Simulation summary

GGA-PBEsol gives rhombohedral perovskite AlBiO3 an E_form of -2.21 eV/atom. HSE gives orthorhombic indium(I) bromide in Cmcm (on the lattice of InI) a calculated minimum vertical band gap of 2.064 eV. In experiments on unstrained InBr (Cmcm), the smallest direct gap is 2.33 eV (2 K, polarised reflection). r²SCAN predicts that cubic iron in Fm-3m (remark: doubtful) has a near-Fermi-level density of states (DOS, window half-width ≈ 0.2 eV) of 1.590 states/eV per atom, a mean carrier speed at the Fermi energy of 3.802 10⁵ m/s, a modulus of rigidity (Hill average) of 187.3 GPa, a Hill Young's modulus EH of 468.9 GPa, a c11 of 458.0 GPa and a c12 of 243.7 GPa. In experiments on Fe (Im-3m), the shear modulus is 83 GPa (298 K). In experiments on Fe (bcc, Im-3m), the Young's modulus is 200 GPa (298 K). HSE gives rhombohedral ordered RuGe0.75Si0.25 in R3 (-1% biaxial strain in the (11-20) plane) (remark: doubtful: the step to a band edge, which was taken from another method's bands, may not hold here) a calculated minimum vertical band gap of 0.630 eV. GGA-PBEsol predicts that hexagonal ordered Hf0.5Ti0.5N in P-6m2 (-3% biaxial strain in the (11-20) plane, other dimensions held) (remark: doubtful) has a mean carrier speed at the Fermi energy of 4.554 10⁵ m/s. SevenNet-l3i5 (machine-learned potential) predicts that tetragonal AlInCu2Te4 in I-4 has a modulus of rigidity (Hill average) of 19.15 GPa, a Hill Young's modulus EH of 50.46 GPa, a c11 of 62.06 GPa, a c12 of 38.94 GPa, a c13 of 38.15 GPa and a c33 of 60.31 GPa. GGA-PBE gives monoclinic W2ZnMgO8 in P2 (-2% biaxial strain in the (001) plane) (remark: doubtful) a direction-averaged hole mass mh (harmonic mean) of 2.285 m0. GGA-PBEsol predicts that orthorhombic TaOS in Pmn21 (at 6 GPa) has a near-Fermi-level density of states (DOS, window half-width ≈ 0.2 eV) of 0.520 states/eV per atom. GGA-PBE predicts that orthorhombic MoWTiTa in Pmmn (+3% uniaxial strain along [100]) has a near-Fermi-level density of states (DOS, window half-width ≈ 0.2 eV) of 1.002 states/eV per atom. GGA-PBEsol gives trigonal Zn5MgO6 in P3m1 (+3% biaxial strain in the (10-10) plane, other dimensions held) a calculated minimum vertical band gap of 0.784 eV. r2SCAN+rVV10 predicts that monoclinic PtSnSe4 in P2/m (+0.5% biaxial strain in the (100) plane) has a calculated minimum vertical band gap of 0.783 eV. rev-vdW-DF2 gives monoclinic MoPdTe4 in P2/m (on the lattice of PtMoTe4) a near-Fermi-level density of states (DOS, window half-width ≈ 0.2 eV) of 0.734 states/eV per atom. GGA-PBE gives Sn2CSi in R3m (-0.5% biaxial strain in the (0001) plane) a perpendicular strain ε⊥ along the (0001) normal of 0.215 %. GGA-PBEsol predicts that trigonal lanthanum scandate in P-3m1 (on the lattice of LaYO3) has a calculated band gap of 2.98 eV. As measured, unstrained LaScO3 (Pnma) has a band gap of 6.0 eV (onset of optical conductivity). r²SCAN predicts that hexagonal TiGe in P63/mmc (started as NiAs type) has an E_form of -0.49 eV/atom. GGA-PBE predicts that orthorhombic ordered Hf0.5Zr0.5Si2 in Pmma (+1% biaxial strain in the (010) plane, other dimensions held) has a near-Fermi-level density of states (DOS, window half-width ≈ 0.4 eV) of 0.259 states/eV per atom, an E_strained − E_unstrained of 3.022 meV per atom and a mean in-plane normal stress in the tension-positive convention of 2.899 GPa. GW (G0W0@PBE) gives monoclinic ordered WSe1.5S0.5 in Cm (-3% biaxial strain in the (100) plane) a calculated minimum vertical band gap of 1.505 eV. GGA-PBE predicts that cubic titanium dioxide in Fd-3m has a ρ_calc of 1.794 g/cm3, a mean nearest-neighbour (NN) spacing of 1.817 angstrom, a length of lattice vector a of 8.394 angstrom and a mean Ti-site bond distance (CN = 4) of 1.817 angstrom. Experimentally, TiO2 (rutile, P42/mnm) has a density of 4.25 g/cm³. rigid-ion Morse (force field) predicts that cubic BST50 in Fm-3m (+2.4% biaxial strain in the (001) plane) has an atomic volume of 12.8 Å³/atom. DFT-LDA predicts that trigonal ordered Mg0.5Cd0.5Te in P3m1 has a lowest optical phonon frequency at Γ (imaginary shown as negative) of 32.14 cm⁻¹. GGA-PBEsol predicts that trigonal yttrium scandate in P3m1 has a direction-averaged hole mass mh (harmonic mean) of 0.878 m0. GLLB-SC predicts that CdGe2I6 in P-3m1 (+3% biaxial strain in the (0001) plane) (remark: doubtful) has a direction-averaged hole mass mh (harmonic mean) of 0.861 m0. PET-OMAD-S (machine-learned potential) predicts that cubic AgPd2Ti in Fm-3m (remark: doubtful: the cell is unstable against strain in DFT) has a c11 of 130.3 GPa, a c12 of 185.5 GPa and a c44 of 75.36 GPa. GFN1-xTB (tight binding) gives SiC in I-4m2 an atomic volume of 11.5 Å³/atom. Experiment gives SiC (27-layer polytype, R3m) a volume of 10.34 Å³/atom (diffraction). GGA-PBEsol predicts that Mn3AuZn2 in Cmmm (-0.8% uniaxial strain along [001]) has an atomic volume of 13.8 Å³/atom. HSE06@PBE gives rhombohedral Hf5SiN8 in R-3m (at 10 GPa) a calculated band gap of 2.15 eV. MACE-MPA-0 (machine-learned potential) gives orthorhombic Al4PAs2Sb in Pmm2 a Debye temperature ΘD from the average sound velocity of 358.0 K. PBE+D3(BJ) predicts that monoclinic ReNbS2Te2 in Pm has a near-Fermi-level density of states (DOS, window half-width ≈ 0.4 eV) of 0.450 states/eV per atom. GGA-PBE predicts that YTiO3 in P63/mmc has a near-Fermi-level density of states (DOS, window half-width ≈ 0.2 eV) of 0.518 states/eV per atom, a degree of spin polarisation around EF of 48.91 % and a maximum atom-resolved spin moment of 0.192 Bohr magnetons. Experimentally, YTiO3 (Pnma) has an ordered moment of 0.753 μB (for Ti, 2 K, neutron powder diffraction). DFT-LDA predicts that tetragonal Sn4PbTe5 in I4/mmm has an E_form of -0.32 eV/atom. PBE+D3(BJ) gives Ga4PN3 in P-43m an atomic volume of 13.6 Å³/atom. PW91 gives tetragonal yttrium chromate(V) in I41/a a near-Fermi-level density of states (DOS, window half-width ≈ 0.4 eV) of 0.354 states/eV per atom, a degree of spin polarisation around EF of 94.19 % and a maximum atom-resolved spin moment of 0.910 Bohr magnetons.